We ran GW (G0W0@r2SCAN) on In3Ga4AlP8 in Pm and found that its strong optical absorption onset E_onset at 10 μm⁻¹ is 3.328 eV, its R at 589 nm is 26.99 %, its refractive index n (λ = 589 nm) is 3.163, its 589 nm extinction coefficient is 0.021, its refractive index n (λ = 193 nm) is 2.117 and its 193 nm extinction coefficient is 2.928.
When YbFCl in P4/nmm is calculated with SCAN, the strong optical absorption onset E_onset at 10 μm⁻¹ is 7.782 eV, the R at 589 nm is 8.414 %, the refractive index n (λ = 589 nm) is 1.817, the 589 nm extinction coefficient is 0.000, the refractive index n (λ = 193 nm) is 2.103 and the 193 nm extinction coefficient is 0.000.
We ran DFT (PBEsol) on Pt2Ge3 (platinum germanide) in P-3m1, no. 164 and found that its mass density is 11.49 g/cm³, its average nearest-neighbor distance ⟨dNN⟩ is 2.560 Å, its unit-cell parameter a is 4.123 Å, its lattice constant c is 5.968 Å and its mean radius of the first coordination shell around the germanium site is 2.860 Å.
When Zn2Cd3S3Se2 in R3m is calculated with DFT (PBEsol), the effective mass of electrons is 0.09 m0.
We ran PBEsol+DMFT on the Ta-Ru-Co-Ga compound TaRuCoGa in P-42m, no. 111 and found that its maximum PM-phase persistent d-shell moment is 0.605 μ_B, its max. d-shell μ_inst is 1.505 μ_B and its quasi-particle mass in units of the bare band mass is 1.670.
When Li3BiTe4 (lithium bismuth telluride) in I4/mmm, no. 139 is calculated with DFT (LDA) (remark: doubtful: it includes the strain energy of another functional's geometry), the E_form is -0.5 eV per atom.
When C6H13ClN2 in Cmc21 (at 2 GPa) is calculated with MACE-MPA-0+D3(BJ) (machine-learned potential) (remark: doubtful: it relaxed to a cell whose proportions differ from the given one's by over 8%), the average volume per atom is 8 Å3/atom. Measurements on C6H13ClN2 (Cmc21) at ambient pressure find a volume of 8.63 Å³/atom (295 K, diffraction).
When FeCSi in C2/m, no. 12 (non-spin-polarized) is calculated with RPA@PBEsol (remark: doubtful: it includes the strain energy of another functional's geometry), the total energy with respect to the ferromagnetically initialised solution is 26.04 meV per Fe atom.
When the Ba-Rh-Ir-Sn compound BaRhIrSn2 in P4/nmm, no. 129 is calculated with SevenNet-l3i5 (machine-learned potential), the bulk modulus B is 87 GPa.
We ran DFT (LDA) on HfPd6Sn in P4/mmm and found that its D(E) averaged from about 0.2 eV below to about 0.2 eV above EF is 0.182 states/eV per atom.
When MnCrSb2O8 in Cmmm, no. 65 is calculated with DFT (PBEsol), the magnetization M is 0.6 Bohr magnetons per atom.
When GaScAg4B2S8 in C2, no. 5 is calculated with hybrid DFT (HSE06), the average distance from the Sc site to its 4 nearest neighbors is 2.434 Å.
We ran HLE17 on the Mg-Sc-Hf-Zr compound Mg4Sc6HfZr in I4/mmm, no. 139 (+2% (001) biaxial strain) and found that its D(E) averaged from about 0.4 eV below to about 0.4 eV above EF is 1.284 states/eV per atom.
When Y3GaO6 (yttrium gallium oxide) in Cmc21, no. 36 (+0.8% [100] uniaxial strain) is calculated with DFT (r2SCAN), the effective mass of electrons is 0.48 m0.
We ran DFT (r2SCAN) on AlAuF6 (aluminum gold fluoride) in R-3, no. 148 (remark: doubtful: a missing or small moment may come from starting with too little spin, or none) and found that its E_form is -2.3 eV per atom.
We ran DFT (PBEsol) on ZnTiN2 in I41/amd and found that its average volume per atom is 10 Å3/atom.
We ran hybrid DFT (HSE06) on P3Cl14Br in I4/m, no. 87 (-2% [110] uniaxial strain) and found that its average volume per atom is 28 Å3/atom.
When RbIrS2 in P-3m1 is calculated with r2SCAN+D3(BJ), the average volume per atom is 21 Å3/atom.
When enargite-type Cu3PSe4 (+3% axial strain along [100] at fixed cross-section) is calculated with GW (G0W0@r2SCAN) (remark: doubtful: the result may owe much to the strain of another method's geometry), the computed minimum direct band gap is 0.520 eV. In experiments on unstrained Cu3PSe4 (Pmn21), the band gap is 1.4 eV (powder, 295 K, diffuse reflectance).
When GdY3Sc4O12 (gadolinium yttrium scandium oxide) in Pm, no. 6 is calculated with HISS, the hole effective mass (harmonic mean over directions) is 0.962 m0 and the maximum local spin moment is 6.920 μ_B.
When Ga5In3N7Sb in Pm, no. 6 is calculated with DFT (PBEsol), the average volume per atom is 16 Å3/atom.
We ran GW (G0W0@r2SCAN) on weberite-type NbLa3O7 in Pnma, no. 62 ((100) plane strained biaxially by +2.4%, remaining dimensions unchanged) and found that its computed VBM–CBM gap is 4.8 eV. Experimentally, unstrained NbLa3O7 (phase not stated) has a band gap of 3.9 eV (powder).
We ran DFT (PBEsol) on the Cr-Mn-Al compound CrMnAl2 in P4/mmm, no. 123 and found that its bulk modulus B is 146 GPa.
When Li2SiO3 in Cmc21, no. 36 (+2.4% [010] uniaxial strain) is calculated with DFT (LDA), the strain energy per atom is 1.900 meV atom⁻¹ and the uniaxial stress (+ tensile, − compressive) is 2.680 GPa.